Simulation summary

formula	space group	case	method	average volume per atom [Å3/atom]	experiment
Ca3SiO	Imma	-	LDA	20	Ca3SiO (Pnma): volume 20.98 Å³/atom (diffraction)
InAl4As2Sb3	Cm	-	r2SCAN	28	-
Pd7Tl	I4/mmm	-	MS-B86bl	16	-
Hf2SnSb3	P-4m2	-	r2SCAN	24	-
manganese metasilicate	R-3	-	PET-OMat-S (machine-learned potential)	10	MnSiO3 (P-1): volume 11.50 Å³/atom (diffraction)
MgZnSn2As4	I-4	-	MS1	27	-
WPdPt	Cmcm	-	PBEsol	15	-
Ti3SnO8	P-43m	-	PET-OMat-S (machine-learned potential)	10	-
LuZrZn6	P-6m2	-	r2SCAN	17	-
SrZn2Al2	I4/mmm	-	SevenNet-0 (machine-learned potential)	21	-
AlN	F-43m	at 3 GPa	PET-MAD-S 1.6 (machine-learned potential)	10	AlN (P63mc) at ambient pressure: volume 10.43 Å³/atom (diffraction)
CoGa2Se4	I-42m	-	PBEsol	23	-
Sc2InAlN4	P4mm	+1.5% biaxial strain in the (001) plane	r2SCAN	11	-
Al5P3AsSb	R3m	-	PBEsol	22	-
YClBr2	C2/m	-	r2SCAN+D3(BJ)	34	-
In3N2As	P63mc	-	LDA	19	-